Calculated properties

When TaVMo2O11 (space group #160) is calculated with DFT-LDA, the V/N is 14.1 Å³/atom.
When CsPbCl3 (space group #62) is calculated with PET-OMAD-S+D3(BJ) (machine-learned potential), the V/N is 30.6 Å³/atom. As measured, CsPbCl3 (Pm-3m) has a volume of 35.22 Å³/atom (diffraction).
We ran GGA-PBE on Hf2CrN3 (space group #69) and found that its V/N is 11.0 Å³/atom.
We ran MACE-MPA-0+D3(BJ) (machine-learned potential) on Ca2TiGeO6 (space group P4/mmm) and found that its V/N is 11.1 Å³/atom.
When hcp Cd (space group P63/mmc) is calculated with GGA-PBEsol, the V/N is 21.0 Å³/atom. Measurements on it find a volume of 21.59 Å³/atom (diffraction).
We ran PET-OMat-S (machine-learned potential) on Sr3GaN3 (space group #176) and found that its V/N is 19.6 Å³/atom. Experiment gives Sr3GaN3 (P63/m) a volume of 19.25 Å³/atom (235 K, diffraction).
We ran MACE-MPA-0 (machine-learned potential) on Sn3N4 (space group #220) and found that its V/N is 15.5 Å³/atom.
We ran r2SCAN meta-GGA on cubic Cs2AgInCl6 and found that its V/N is 29.0 Å³/atom. In the lab, it shows a volume of 28.68 Å³/atom (213 K, diffraction).